compound	symmetry	system	functional	V/N [Å^3/atom]	measured
LaYPdCu	Amm2, no. 38	-	r2SCAN+SOC	24	-
Tl3AsSe3	R3m, no. 160	at a pressure of 1.5 GPa	HSE06	29	Tl3AsSe3 (R3m) at ambient pressure: volume = 28.50 Å³/atom (diffraction)
BaSrHfNbO6	F-43m, no. 216	-	PBEsol	14	-
MgRhCuIn	Pmmm, no. 47	-	optB86b-vdW	16	-
HfCoNiSi3	R3m	-	PBEsol	14	-
Ni3Ge	P63/mmc, no. 194	-1.2% axial strain in the [1-100] direction	r2SCAN+rVV10	11	-
Ir4Cu3	R3, no. 146	-	r2SCAN	13	-
rhombohedral KNbO3	R3m	+2% biaxial strain in the (11-20) plane	PBEsol	13	unstrained KNbO3 (P4mm): volume = 12.98 Å³/atom (diffraction)